Calculated properties

| Crystal | Symmetry | System | Theory | Remark | Result | experiment |
|---|---|---|---|---|---|---|
| Al₂N₃Sc | P-3m1, #164 | (0001) slab, slab thickness = 12.7 Å | DFT (PBEsol) | - | valence band maximum below the vacuum level 4.14 eV | - |
| Ge₂Ni₃PtSi₂ | Pm, #6 | neutral interstitial Pt, 32-atom host supercell | DFT (PBE) | - | N(E) within ~0.4 eV of EF 0.316 states/eV per atom | - |
| CuGaO₈W₂ | P2, #3 | - | r2SCAN+D3(BJ) | doubtful: it includes the strain energy of another functional's geometry | formation enthalpy -2.03 eV per atom | - |
| GeNiPtSi | P2₁/m, #11 | (010) slab, slab thickness = 3.5 Å | DFT (r2SCAN) | - | work function 4.71 eV | - |
| silver(III) oxide | Fdd2, #43 | (010) slab, slab thickness = 9.6 Å | DFT (PBEsol) | - | calculated VBM–CBM gap 0.15 eV | - |
| Al₂GaSb₃ | P3m1, #156 | (11-20) slab, slab thickness = 8.8 Å | DFT (PBE) | - | avg. NN distance rNN 2.683 Å; film thickness measured between the outermost atomic centers 7.211 Å; minimum interatomic distance 2.669 Å | - |
| Hf3ZrSn2O2 | C2 | - | DFT (PBEsol) | doubtful: the cell and its end members may not have kept one structure | energy of mixing ΔE_mix (reference states: Hf₃Zr₃O₂ and Hf₃Sn₃O₂, both in space group P321) -53.47 meV/atom | - |
| IrSi₂Ti | Pmc2₁, #26 | - | DFT (PBEsol) | - | N(E) within ~0.2 eV of EF 0.609 states/eV per atom | - |
| AgLiNa₆S₄ | P-1, #2 | neutral vacant Na site (4-fold site), 24-atom host supercell | DFT (PBEsol) | - | net μ_spin per cell 1 Bohr magnetons; largest atomic spin magnetic moment 0.178 Bohr magnetons | - |
| ordered Ge₁.₅Si₁.₅N₄ | Pm, #6 | neutral vacant Ge site (site 3 of 3), 28-atom host supercell | DFT (PBEsol) | - | mean outward relaxation of the nearest neighbours around the defect 0.009 Å; maximum host-atom displacement 0.214 Å | - |
| S₂SeZn₃ | Imm2, #44 | (100) slab, slab thickness = 7.6 Å | HSE06@PBE | - | CBM depth below vacuum 3.08 eV | - |
| skippenite (Bi₂Se₂Te) | R-3m, #166 | ultrathin sheet, 1 ML | PBE+D3(BJ) | - | valence band maximum below the vacuum level 5.90 eV | - |
| ordered Hf₀.₇₅Zr₀.₂₅Se₂ | P-3m1, #164 | - | PBE+D3(BJ) | - | G_VRH 27.19 GPa; Young's modulus E in the Hill approximation 65.53 GPa; elastic constant C11 119.8 GPa; elastic constant C12 23.79 GPa; elastic constant C13 9.15 GPa; elastic constant C33 47.23 GPa | - |
| CoNbNiSi₂ | I-4m2, #119 | (100) slab, slab thickness = 7.1 Å | DFT (PBEsol) | - | avg. NN distance rNN 2.285 Å; film thickness measured between the outermost atomic centers 5.794 Å; minimum interatomic distance 2.184 Å | - |
| lithium chloride | P6₃mc, #186 | - | MACE-MPA-0 (machine-learned potential) | - | volume 21.5 Å³ per atom | LiCl (Fm-3m): volume = 17.00 Å³/atom (diffraction) |
| AlInO₁₄Sc₂Si₄ | C2, #5 | - | DFT (r2SCAN) | - | me* 0.93 mₑ | - |